First-principles data

formula & space group & case & experiment & method & remark & computed band gap [eV] \\
\hline
(100) orthorhombic Pb$_3$S$_2$Se surface & Immm & slab thickness = 8.4 Å & - & r2SCAN & - & 1.5 \\
(010) orthorhombic Sc$_6$Ir$_5$Pt surface & Cmmm & slab thickness = 19.9 Å & - & r2SCAN+SOC & - & 0.0 \\
Mn2AlSi & - & (100) film, about 8 Å thick (on the ordered crystal's own axes), with Zn for the outermost Al & - & PBEsol & - & 0.0 \\
IrRhAl4 & C2/m & (010) surface, 3.6 Å film & - & HSE06 & - & 0.0 \\
Ti2TaNi2Al5 & P4/mbm & (100) surface, 12.9 Å film & - & r2SCAN & - & 0.0 \\
(311) cubic Mn$_3$Ge surface & Pm$\bar{3}$m & slab thickness = 4.3 Å & bulk Mn3Ge (phase not stated): band gap = 0 eV (a metal, no gap) & r2SCAN & - & 0.0 \\
(010) orthorhombic RuCo$_2$Ni$_2$Al$_5$ surface & Amm2 & slab thickness = 8.0 Å & - & HSE06 & - & 0.0 \\
LaLuO2Bi2S4 & Imma & - & - & MN15 & - & 3.0 \\
(100) tetragonal Pt$_8$Al surface & I4/mmm & slab thickness = 12.4 Å & - & HSE06 & - & 0.0 \\
SrPtAs & P-6m2 & (11-20) surface, 4.3 Å film & bulk SrPtAs (P63/mmc): band gap = 0 eV (a metal, no gap) & r2SCAN+SOC & - & 0.0 \\
IrPt2 & - & (10-10) film, about 12 Å thick ({211} on the underlying cubic axes), with Pd for the outermost Pt & - & PBEsol+DMFT & - & 0.0 \\
tetragonal ZrVCu$_2$Ga$_4$ & P4mm & - & - & HSE06 & - & 0.0 \\
(10$\bar{1}$0) trigonal MgAgCl$_3$ surface & P$\bar{3}$1m & slab thickness = 11.4 Å & - & HSE06 & - & 4.5 \\
cubic WCo$_2$ & Fd$\bar{3}$m & - & - & HSE06 & - & 0.0 \\
rhombohedral Na$_2$ZrCl$_6$ & R$\bar{3}$ & 2D slab, 1-layer & - & LDA & - & 3.7 \\
(100) monoclinic ordered Ga$_{0.4}$Al$_{0.6}$P surface & C2 & slab thickness = 8.6 Å & - & GW (G0W0@r2SCAN) & - & 1.6 \\
(11$\bar{2}$0) rhombohedral AgGaTe$_2$ surface & R3m & slab thickness = 6.7 Å & bulk AgGaTe2 (chalcopyrite, I-42d): band gap = 1.32 eV (300 K) & HISS+SOC & - & 1.2 \\
Na3NbSe4 & I-43m & (001) surface, 14.7 Å film & - & HSE06 & - & 2.2 \\
K2HfZrO6 & Cm & - & - & RS-DDH & - & 6.2 \\
monoclinic ordered Mg$_{0.2}$Cd$_{0.8}$Se$_{0.2}$Te$_{0.8}$ & Cm & - & - & HSE06 & - & 1.7 \\
orthorhombic Nb$_2$O$_5$ & Pbam & - & Nb2O5 (phase not stated): band gap = 3.4 eV (n-type) & BLYP & - & 2.3 \\
RbNaSe & P4/nmm & (100) surface, 12.0 Å film & - & PBEsol+D3(BJ) & - & 1.6 \\
CuNb$_2$O$_6$ & - & (100) slab, film thickness ~11 Å, plane indexed on the ordered lattice & - & HISS & not the ground state & 4.1 \\
rhombohedral NaLaSe$_2$ & R$\bar{3}$m & - & - & sX-LDA & - & 2.5 \\
Rh2Cu5 & C2/c & (110) surface, 8.3 Å film & - & r2SCAN & - & 0.0 \\
MgY$_2$Ag & - & (110) slab, thickness ≈ 10 Å, Au substituted for the outermost Ag & - & HSE06 & - & 0.0 \\
(010) orthorhombic LuB$_2$C surface & Pbam & slab thickness = 13.5 Å & - & HSE06 & - & 0.0 \\
LaRh6In5 & Cmmm & (010) surface, 20.4 Å film & - & HSE06 & - & 0.0 \\
hexagonal LiBa$_2$CuP$_2$ & P$\bar{6}$m2 & - & - & HSE06 & - & 1.1 \\
hexagonal Nb$_3$Ru$_3$GeSi$_2$ & P$\bar{6}$2m & - & - & optB88-vdW & - & 0.0 \\
rhombohedral HfS$_2$ & R$\bar{3}$m & - & HfS2 (hexagonal): band gap = 2.0 eV (indirect) & rev-vdW-DF2 & - & 0.9 \\
tetragonal ScRuCo$_2$C & P4/mmm & - & - & LAK & - & 0.0 \\